We ran r²SCAN on Hg3HfSe2Br6 [P2_1/c] and found that its m_h* (harmonic average over directions) is 1.663 m0.
When SrFeBi2O6 [R3] is calculated with PET-OMat-S (machine-learned potential) (remark: without LO-TO splitting), the highest optical phonon frequency at Γ is 496 cm-1.
When Rh4NiCu [P3m1] (-1.6% uniaxial strain along [0001]) is calculated with GGA-PBEsol, the mean atomic volume is 12.8 Å³ per atom.
When SnSi6C3Ge4 [Imm2] is calculated with LDA (remark: doubtful: it includes the strain energy of another functional's geometry), the ΔE_f is 0.33 eV per atom.
When ScSeTe [P-1] is calculated with r²SCAN, the theoretical density is 5.207 g/cm3, the average distance from each atom to its closest neighbor is 2.709 Å, the unit-cell edge length a is 4.125 Å, the b lattice parameter is 5.811 Å, the lattice parameter c is 7.407 Å and the average Te-site bond length (4 nearest neighbors) is 2.978 Å.
We ran GGA-PBEsol on ZnHg4Se2Te3 [I-4m2] (constrained to the CdHg4Se2Te3 lattice) and found that its C44 is 22.51 GPa, its Poisson's ratio (Hill) is 0.316, its polycrystalline longitudinal sound velocity is 2.866 km/s, its polycrystalline shear wave velocity is 1.487 km/s and its Debye temperature from elastic constants is 155.7 K.
We ran rVV10 on C10H4Br2N4S4 [P2_1/c] (2 GPa) and found that its electron band mass is 1.65 m0.
When Ba2GdSbO6 [Fm-3m] is calculated with PBEsol+SOC (remark: doubtful), the m_h* (harmonic average over directions) is 1.242 m0.
We ran PET-OMat-S (machine-learned potential) on ScMo2AlIn3 [Cm] and found that its bulk modulus is 113 GPa.
We ran r²SCAN on TaTiCo6 [Pmm2] (under biaxial strain of +1% in the (001) plane) (remark: doubtful) and found that its calculated E_gap is 0.00 eV.
When Pb2SeS3 [Pmc21] is calculated with r²SCAN, the unit-cell edge length a is 7.613 Å, the b lattice parameter is 6.244 Å, the lattice parameter c is 6.226 Å, the theoretical density is 6.615 g/cm3 and the average distance from each atom to its closest neighbor is 2.462 Å.
When alpha-Ga2O3 [R-3c] (+2.4% biaxial strain in the (10-10) plane) is calculated with r²SCAN, the electron band mass is 0.23 m0. In experiments on Ga2O3 (alpha (corundum, rhombohedral), R-3c), the electron mass is 0.297 m_e (film, in the basal plane, infrared ellipsometry).
When Hf2ZrGeO8 [Cmmm] is calculated with HSE, the calculated minimum direct energy gap is 4.166 eV.
When NbMoTe4 [R3m] (1.5 GPa) is calculated with vdW-DF2, the calculated E_gap is 0.00 eV.
When PtSe2 [Pnnm] is calculated with WC, the N(E) within ~0.2 eV of E_F is 0.528 states/eV per atom.
When Mn2IrCo2NiAl2 [Imma] is calculated with SevenNet-l3i5 (machine-learned potential), the bulk modulus is 188 GPa.